Simulation summary

At the HSE level, AuSn4Sb in R-3m, #166 shows a DOS within ~0.2 eV of EF of 0.389 states/eV per atom.
According to SOGGA, CaS2C2O6Cl6 in R-3, #148 has an electron effective mass of 1.55 mₑ.
According to optPBE-vdW, CuLaPd in P-62m has a volume of 21.5 Å³ per atom.
At the rev-vdW-DF2 level, 2H-WS2 in P63/mmc shows an electron effective mass of 0.53 mₑ.
At the EAM (force field) level, TaW5Mo4 in P4/mmm, #123 shows a compression modulus of 284 GPa.
At the HSE level, La8Sb3As2S3 in C2/m (+1% uniaxial strain along [001], other dimensions held) shows a DOS within ~0.4 eV of EF of 0.304 states/eV per atom, an elastic strain energy of 1.082 meV per atom and a uniaxial tensile stress (negative in compression) of 1.145 GPa.
At the TM level, ZrSnTe4 in Cmc21, #36 (+2.25% uniaxial strain along [010]) shows a calculated band-gap energy of 0.25 eV.
At the LDA level, CoGaGe in P4/nmm, #129 (remark: doubtful) shows a C44 of 77.94 GPa, a ν (Hill average) of 0.285, a longitudinal wave speed cL in a polycrystal of 5.576 km s⁻¹, a polycrystalline shear wave velocity of 3.055 km s⁻¹ and a θD^el of 424.6 K.
According to HSEsol, Zr3Co2PdAl3 in P-62m, #189 has a DOS within ~0.2 eV of EF of 0.289 states/eV per atom.
At the r²SCAN level, Lu3PdNi2 in P4/mmm (+2% biaxial strain in the (100) plane) shows a volume of 18.8 Å³ per atom.
According to mBEEF, V2Pt2Se5Te3 in P3m1 (spins ferromagnetic) (remark: doubtful: it includes the strain energy of another functional's geometry) has a formation energy of -0.45 eV/atom.
At the GGA-PBEsol level, Pb3HgS4 in P4/mmm, #123 shows a DOS within ~0.2 eV of EF of 0.115 states/eV per atom.
According to rev-vdW-DF2, Ge2CdBr6 in P-31m has a formation energy of -0.90 eV/atom.
According to r²SCAN, Cd2PCl in R3m, #160 (remark: without LO-TO splitting) has a maximum zone-center phonon frequency (no LO-TO splitting) of 306 cm⁻¹.
According to GGA-PBEsol, PdTl2F6 in P-3m1, #164 has an orientationally averaged effective hole mass (harmonic average) of 1.527 mₑ.
Experiment gives unstrained Ba3SrNb2O9 (P63/mmc) a volume of 16.33 Å³/atom (diffraction). At the GGA-PBEsol level, Ba3SrNb2O9 in P-3m1, #164 (-1.2% uniaxial strain along [11-20]) shows a volume of 15.4 Å³ per atom.
According to SCAN, TaTi4S7Se3 in P3m1, #156 (on the lattice of TaSn4S7Se3) has a DOS within ~0.4 eV of EF of 0.580 states/eV per atom.
According to GGA-PBEsol, InGaAlSb3 in Cm, #8 (-3% uniaxial strain along [001]) has a frequency of the lowest Γ-point optical mode (negative values denote imaginary frequencies) of 44.47 cm⁻¹.
At the GGA-PBEsol level, SiZr3SnO10 in R3m, #160 shows a volume of 10.3 Å³ per atom.
At the PET-OMAD-S (machine-learned potential) level, Sc4AsSe4 in C2/m (on the lattice of Sc4AsTe4) shows a Voigt–Reuss–Hill shear modulus of 26.90 GPa, a VRH Young's modulus of 61.28 GPa, a ν (Hill average) of 0.139, a longitudinal wave speed cL in a polycrystal of 3.931 km s⁻¹, a polycrystalline shear wave velocity of 2.545 km s⁻¹ and a θD^el of 283.0 K.
At the SevenNet-0 (machine-learned potential) level, Pt2CuAl in Pmmm, #47 shows a formation energy of -0.69 eV/atom.
When Ti2V2C3N (alloy, Fm-3m) is measured, the Young's modulus is 450 GPa (sound velocity). At the r²SCAN level, Ti2V2C3N in R-3m, #166 shows a DOS within ~0.2 eV of EF of 0.443 states/eV per atom, a Voigt–Reuss–Hill shear modulus of 213.9 GPa, a VRH Young's modulus of 518.4 GPa, a C11 of 580.5 GPa, a C12 of 140.7 GPa and a C13 of 174.4 GPa.
At the SG4 level, Pt5Sn2 in P4/mmm shows a DOS within ~0.2 eV of EF of 0.199 states/eV per atom.
According to MACE-MPA-0 (machine-learned potential), SrCd2YTe4 in Imma, #74 (Imma order with 62% unlike pairs) has a formation energy of -0.93 eV/atom.